Within PBE0, SnPtS4 (P3m1) (+1.6% biaxial strain in the (0001) plane, other dimensions held) is found to have a computed direct band gap of 2.842 eV.
When Ga2O3 (corundum, R-3c) is measured, the highest zone-centre phonon is 686.7 cm⁻¹ (film, Raman scattering). α-Ga₂O₃ (+2.4% biaxial strain in the (0001) plane, other dimensions held) was studied in DFT (PBEsol) (remark: without LO-TO splitting), where its highest phonon wavenumber at q = 0 (without LO–TO splitting) equals 622 cm^-1.
Cu2 In1 O4 Sc1 (C2/m, #12) (-1.5% biaxial strain in the (010) plane) was studied in DFT (PBEsol) (remark: doubtful), where its hole effective mass mh* harmonically averaged over directions equals 2.740 mₑ.
In experiments on unstrained S1 Sn1 (Pnma), the volume is 24.19 Å³/atom (diffraction). Within optB88-vdW, S1 Sn1 (Imm2, #44) (+1.2% biaxial strain in the (010) plane) (remark: doubtful) is found to have a mean atomic volume of 26.3 Å³ per atom.
Within DFT (PBE), Ba2 Mn1 Mo1 O6 (I4/mmm, #139) (remark: not the ground state) is found to have a cell length a of 5.795 Å, a lattice constant c of 8.225 Å, a ρ_calc of 6.271 g/cm3 and a mean nearest-neighbour distance of 2.159 Å.
ordered AlAs₀.₅Sb₀.₅ (P3m1, #156) (+4.5% uniaxial strain along [1-100]) was studied in DFT (PBE), where its E_strain equals 13.99 meV/atom and its axial stress under uniaxial loading (tensile positive) equals 3.676 GPa.
When HgTe (F-43m) is measured, the volume is 33.70 Å³/atom (diffraction). zinc-blende HgTe was studied in r2SCAN+SOC, where its mean atomic volume equals 35.4 Å³ per atom.
Cd1 Pb1 Te2 (R3m, #160) was studied in revPBE, where its hole effective mass mh* harmonically averaged over directions equals 0.572 mₑ.
Within DFT (PBE), Ir1 Ni1 Si2 (Pmm2, #25) (-1% biaxial strain in the (001) plane) is found to have a computed bandgap of 0.00 eV.
orthorhombic MgSiN₂ (Pna2₁, #33) (-0.5% biaxial strain in the (010) plane) was studied in DFT (PBE), where its first-shell N bond distance (max.) equals 1.768 Å and its ε⊥ (normal to the (010) plane) equals 0.422 %.
ordered WS₀.₅Se₁.₅ (P3m1, #156) was studied in DFT-LDA, where its mean atomic volume equals 19.1 Å³ per atom.
La1 Pb1 Sc1 (I4/mmm, #139) was studied in r2SCAN meta-GGA, where its lowest zone-center optical phonon frequency (negative if imaginary) equals 54.98 cm^-1.